Calculated properties

Crystal  Space group  Case  Method  Remark  top zone-centre optical mode [cm-1]  lab value
CoIrSi2  Pmn2_1, orthorhombic  -  PET-OMat-S (machine-learned potential)  without LO-TO splitting  474  -
Zn2RuZr2  I4/mmm, tetragonal  -  PBEsol  without LO-TO splitting  219  -
InCu3  I4/mmm, tetragonal  -  r²SCAN  without LO-TO splitting  211  -
BiAlNaH  P6_3mc, hexagonal  -  HSE06  without LO-TO splitting  1660  -
Rb3ClBr2  P-3m1, trigonal  -  PBEsol  without LO-TO splitting  134  -
R-12 (CCl2F2)  Fdd2, orthorhombic  6 GPa  LDA  doubtful: it relaxed to a cell whose proportions differ from the given one's by over 8%; without LO-TO splitting  1093  -
Ga2In2As3Sb  P3m1, trigonal  +1.6% strain along the [1-100] axis, no transverse cell relaxation  PBEsol  without LO-TO splitting  242  -
NaSr2LaS4  P2/m  -  PBEsol  without LO-TO splitting  271  -
Ti2ZrLuP2  I4mm, tetragonal  +0.75% biaxial strain parallel to (001)  MACE-MPA-0 (machine-learned potential)  without LO-TO splitting  323  -
BNbO4  F-43m, cubic  -  r²SCAN  without LO-TO splitting  1135  -
AlCsS2  C2/c, monoclinic  -  r²SCAN  without LO-TO splitting  526  -
Zn2AuZr  P4/mmm, tetragonal  -  PBEsol  without LO-TO splitting  222  -
Nb3Se2  R-3m, rhombohedral  -  PET-OMat-S (machine-learned potential)  without LO-TO splitting  231  -
V2ZrTiSi2  I4mm, tetragonal  -  MACE-MPA-0 (machine-learned potential)  without LO-TO splitting  361  -
Ga2Au2ScSr  P-3m1, trigonal  -  r²SCAN  without LO-TO splitting  219  -
NbNaO2  R3m, rhombohedral  -  PET-OMat-S (machine-learned potential)  without LO-TO splitting  606  -
zinc-blende GaSb  F-43m  -  PET-MAD-S 1.6 (machine-learned potential)  without LO-TO splitting  221  highest zone-centre phonon = 225.6 cm⁻¹ (zinc blende, Raman scattering)
RhCu7  Fm-3m  -  PBEsol  without LO-TO splitting  283  -
GaMo2C MAX phase  -  -  PBEsol  without LO-TO splitting  634  -
MnCaS2O8  C2/m, monoclinic  -  PBEsol  without LO-TO splitting  1209  -
BaCaTe2  P63/mmc  -  r²SCAN  without LO-TO splitting  207  -
AgY2NaSe4  P2/m, monoclinic  -1% [010] uniaxial strain  SevenNet-l3i5 (machine-learned potential)  without LO-TO splitting  211  -
GaYO3  R-3c, rhombohedral  -  r²SCAN  without LO-TO splitting  730  -
SnInAu  P6_3mc, hexagonal  -  PET-OMAD-S (machine-learned potential)  without LO-TO splitting  130  -